Calculated properties

Sr3Nb2O8 (R-3m, No. 166) by SG4 => V/N 15.5 Å^3/atom
Co3Cu (P-6m2, No. 187) by LDA => magnetic moment per atom 1.13 μ_B/atom
C20H16Br2 (P-1, No. 2), (001) biaxial strain, ε = -1.5% by HSE06+D3 => theoretical E_g 4.21 eV
1T''-vanadium ditelluride (C2/m, No. 12), shear strain of +1.8% between the [100] and [010] directions by r2SCAN+D3(BJ) => average DOS within approximately ±0.2 eV of the Fermi level 0.505 states/eV per atom, strain-induced change in total energy 0.801 meV atom⁻¹, shearing stress (τ) 0.587 GPa
Zr3ReAl3Si2 (P-62m, No. 189) by SevenNet-l3i5 (machine-learned potential) => enthalpy of formation -0.64 eV/atom
Ti2Cr2C3 (R3m, No. 160) by MACE-MPA-0 (machine-learned potential) => elastic stiffness c44 71.08 GPa, Poisson's ratio ν_H in the Hill approximation 0.300, polycrystalline longitudinal elastic wave velocity v_l 7.657 km/s, transverse acoustic velocity v_T in polycrystalline form 4.090 km/s, Debye temperature derived from elastic moduli 631.9 K
MgAu2SiSe4 (I-42m) by PET-OMAD-S (machine-learned potential) => enthalpy of formation -0.34 eV/atom
Ge2MgS2Te (P-3m1, No. 164) by r2SCAN => V/N 21.4 Å^3/atom
Ga3PAsSb (P3m1, No. 156), P3m1 atomic arrangement with 25% mixed pairs by r2SCAN => total energy minus that of the P3m1 configuration in which 33% of pairs are unlike -0.065 meV atom⁻¹
Zr3Ru2Si4 (C2/m) by r2SCAN => ⟨d_NN⟩ (Ru site, 4-fold coordination) 2.360 angstrom
Mg2SnSiN4 (I-42m, No. 121), external pressure of 4.5 GPa by PBEsol+D3 => average electron effective mass 0.25 m₀
Mn8Co10NiPd (I4/mmm), +2.4% biaxial strain in the (001) plane by LDA => magnetic moment per atom 1.62 μ_B/atom
InGaS2 (P3m1), on the lattice of InGaSe2 by rev-vdW-DF2 => average electron effective mass 0.16 m₀
CrSi (Pm-3m) by PET-OMat-S (machine-learned potential) => V/N 12.1 Å^3/atom; vs experiment: CrSi (P213): volume 12.33 Å³/atom (diffraction)
YWF6 (Fm-3m, No. 225) by PBEsol => V/N 18.3 Å^3/atom
PuAl3 (Pm-3m, No. 221), (001) biaxial strain, ε = +4.5% by r2SCAN+SOC => magnetic moment per atom 0.00 μ_B/atom
ZnGeTe (P3m1) by LDA => enthalpy of formation 0.06 eV/atom
BiScOS2 (P4/nmm, No. 129) by MS0 (remark: doubtful) => hole eff. mass (directional harmonic avg.) 1.533 m₀
Mn2Zn5Ga (Pbam, No. 55) by HSE06 => enthalpy of formation -0.05 eV/atom
Ca3Mn2CoRu3Sb6 (F222) by TM (remark: doubtful: it includes the strain energy of another functional's geometry) => enthalpy of formation -0.33 eV/atom
LiH3NI (P21) by HSE06+D3 => theoretical lowest direct bandgap 5.177 eV
Cs2MgSi (Cmcm, No. 63) by PBEsol => hole eff. mass (directional harmonic avg.) 0.628 m₀
HfMoSn2Se8 (C2/m) by r2SCAN+rVV10 => V/N 25.1 Å^3/atom
WTa5Ag2 (P-4m2, No. 115) by HSE06 => average DOS within approximately ±0.2 eV of the Fermi level 0.957 states/eV per atom